Simulation summary

Ca1 Cd2 Hg1 Se4 (space group I-42m), temperature: 300, mass of: Ca, mass: 24.3
functional: Boltzmann equation in r2SCAN+rVV10, with Ca's mass set to 24.3
Tr(κph)/3 at T = 300 K from the phonon Boltzmann equation at the r2SCAN level, with one atomic species assigned a different mass: 0.62 W/(m K)
phonon thermal conductivity κph in the highest-κ direction at 300 K, from the Boltzmann equation with r2SCAN and a modified mass for one element: 0.65 W/(m K)
minimum over directions of the lattice thermal conductivity κl at 300 K from r2SCAN Boltzmann transport with mass substitution on one element: 0.54 W/(m K)
lattice thermal conductivity anisotropy κ_max/κ_min at 300 K with one element's mass changed (BTE, r2SCAN): 1.22
orientationally averaged lattice thermal conductivity κl at 300 K with monoisotopic elements and mass substitution on one species (Peierls–Boltzmann equation, r2SCAN): 0.62 W/(m K)
mean phonon Γ/ω at 300 K (r2SCAN BTE, atomic mass of one species altered): 4.74 %

Bi2 Mn1 Zr6 (space group P-62m)
functional: r2SCAN+rVV10
mean imaginary relative permittivity ε″ due to interband transitions in the 800–2500 nm range: 36.6
spectrally averaged (700–1350 nm) volume-normalised absorption of a small nanosphere in water: 4.6 μm² per μm³
spectrally averaged (400–700 nm) volume-normalised absorption of a small nanosphere in water: 14.1 μm² per μm³

Li1 S4 Zr2 (space group Fd-3m)
functional: r2SCAN+rVV10
ħω_p,a: 2.61 eV
b-axis plasma energy ħω_p: 2.61 eV
c-axis plasma frequency: 2.61 eV
maximum directional plasma frequency ωp,max: 2.61 eV

TiAl3-type HfGa3
functional: anisotropic Eliashberg theory in r2SCAN
superconducting transition temperature from anisotropic Eliashberg theory with the r2SCAN functional: 0.0 K

Bi2 Ca1 Zn1 (space group I4/mmm)
functional: r²SCAN
hyperbolic window width ΔE: 1.04 eV
chroma C*: 12
L*: 74.8
a*: 0.00
CIE b*: -12
lowest of the three principal plasma energies: 0.99 eV

Ir2 S3 (space group Pbcn), wavelength: 940, thickness: 600, diameter: 5, bias: 1.2, gap: G0W0, bands: hse06
functional: a photodiode's simulation (drift-diffusion, with G0W0's gap, HSE06's carriers and r2SCAN+rVV10's spectrum)
QE (λ = 940 nm): 0.00 %
bandwidth-efficiency product (BEP): 0.00 GHz

Ba1 Cu2 Se2 (space group Pnma)
functional: AMSET without the carriers' screening of phonons (r2SCAN's bands fitted to HSE06's, with spin-orbit coupling)
p-type carrier mobility at 900 K computed with AMSET: 7 cm² V⁻¹ s⁻¹
maximum p-type power factor at 900 K from AMSET: 5.7 μW/(cm K²)
S (AMSET, p = 10¹⁹ cm⁻³, T = 900 K): 403 uV/K
dimensionless figure of merit at 900 K, optimized over hole concentration, for an assumed phonon thermal conductivity: 0.35
hole drift mobility along the second-best axis at T = 900 K from AMSET: 5 cm² V⁻¹ s⁻¹
polar optical phonon scattering rate of holes in the pure crystal at 900 K: 298.8 per ps

stannite-type CuZn2GaS4
functional: Boltzmann equation in the hybrid HSE06
coherence (tunnelling) conductivity normalised to total κL at 300 K (HSE06 + BTE): 1.35 %
κph anisotropy ratio (max/min, 300 K, HSE06-BTE): 1.08
HSE06 Boltzmann-transport lattice thermal conductivity κl along the poorest-conducting direction at 300 K: 14.40 W/(m K)
mean relative phonon linewidth at 300 K (BTE, HSE06): 2.61 %
κl,avg (HSE06, T = 300 K): 14.8 W/(m K)

N4 Ta2 Y1 (space group Cmcm)
functional: the RPA on the rivals' mixture (on r2SCAN's orbitals)
energy above the mixture of competing phases (RPA): -105 meV per atom

Co2 Sn3 Te3 (space group R-3)
functional: r²SCAN
volumetric mass density: 7.46 g/cc
energy relative to competing phases: -14 meV per atom
crystal binding energy relative to isolated atoms: 3.47 eV/atom
lab value: CoSn1.5Te1.5 (alloy, trigonal, R-3): density = 7.5 g/cm³ (calculated from X-ray cell)

B1 O4 Ta1 (space group I41/amd), element: B, hole: whole
functional: r2SCAN, with a whole hole
B K-edge energy at the first inflection point (full core hole): 194.8 eV
B K-edge first-peak energy with a full core hole: 195.4 eV
absorption cross-section at the first B K-edge peak with a full core hole: 4.627 Mb
B K-edge XAS energy at maximum intensity, E_max (FCH): 199.2 eV

YTiB4 (space group P6/mmm)
functional: r2SCAN with the coupling to phonons
linear specific heat coefficient γel (r2SCAN, incl. any SOC correction): 4.37 mJ/(mol K²)

Cu3 S3 Tb1 (space group R-3)
functional: r²SCAN
volumetric mass density: 6.04 g/cc
energy relative to competing phases: 0 meV per atom
lab value: Cu3 S3 Tb1 (trigonal, P-3): density = 5.86 g/cm³ (X-ray density)

F8 Ra1 Sc2(100) surface (space group C2/m)
functional: r²SCAN
surface formation energy: 0.4 J m⁻²

Au1 In3 Sr1 (space group I4mm)
functional: r²SCAN
average volume per atom: 26 Å³/atom

orthorhombic CaHfO3 (space group Pnma)
functional: a learned potential, at 300 K with vibrations, on a structure that the potential relaxed and DFT didn't
volume at 300 K from a machine-learned potential including vibrational effects: 12.78 Å³/atom

Ga1 Li1 Mg2 (space group Fm-3m)
functional: r²SCAN
formation energy from the elements: -0.2 eV/atom

tetragonal PbTiO3
functional: r2SCAN+rVV10
formation energy from the elements: -2.6 eV/atom
lab value: formation enthalpy = -286.5 kcal/mol (distorted CaTiO3 type, 298 K)

Hg8Bi (space group I4/mmm)
functional: r2SCAN+rVV10
hyperbolic window width ΔE: 0.00 eV
chroma C*: 3
L*: 86
a*: 3
CIE b*: -1
lowest of the three principal plasma energies: 4.67 eV

Pb3 Sb8 (space group R-3m)
functional: LDA
volumetric mass density: 8.07 g/cc
energy relative to competing phases: 11 meV per atom
electronic DOS g(EF): 0.16 per eV per atom

Al1 Fe1 Si1 (space group Cmce)
functional: r²SCAN
B0: 111 GPa

Au2 Ba1 O4 (space group I41/a)
functional: HSE06, on the structure from r2SCAN
high-frequency dielectric constant (HSE06): 5.28

Mo1 O6 Pb3 (space group C2/c)
functional: a photodiode's simulation (drift-diffusion, with HSE06's gap and AMSET on r2SCAN's bands)
remark: for evenly absorbed light, since the calculation absorbs none
photodetector bandwidth: 1.95 GHz
photocurrent density at saturation: 2539.1 A/cm²

Na2 S3 Zr1 (space group C2/m)
functional: r²SCAN
volumetric mass density: 3.07 g/cc
energy relative to competing phases: -65 meV per atom
crystal binding energy relative to isolated atoms: 4.50 eV/atom

Ga2 Te2 Y7 (space group Imm2)
functional: r2SCAN+rVV10
formation energy from the elements: -0.9 eV/atom

K1 P2 S6 Sb1 (space group P21)
functional: r²SCAN
average volume per atom: 26 Å³/atom
lab value: volume = 24.63 Å³/atom (293 K, diffraction)

Ge1 In1 Te3 (space group R-3), carriers: electrons
functional: HSE06
HSE06 minimum same-k energy spacing from the lowest conduction band to the next near the conduction band minimum (up to 5 eV): 0.41 eV

TiSnO4 (space group Cmmm), no spin
functional: r²SCAN
volumetric mass density: 5.67 g/cc
crystal binding energy relative to isolated atoms: 5.79 eV/atom

CaZn2P2 (space group P-3m1)
functional: HSE06
average volume per atom: 19 Å³/atom
lab value: volume = 19.31 Å³/atom (diffraction)

Se5 Th2 (space group Pbcn)
functional: HSE06
computed bandgap: 1.3 eV

Se4 Si1 Zn2 (space group I-4)
functional: r²SCAN
volumetric mass density: 4.84 g/cc
energy relative to competing phases: 25 meV per atom
crystal binding energy relative to isolated atoms: 3.22 eV/atom

Dy1 O1 Si1 (space group R-3m)
functional: HSE06
remark: 4f levels left out
computed direct gap Eg^dir: 1.59 eV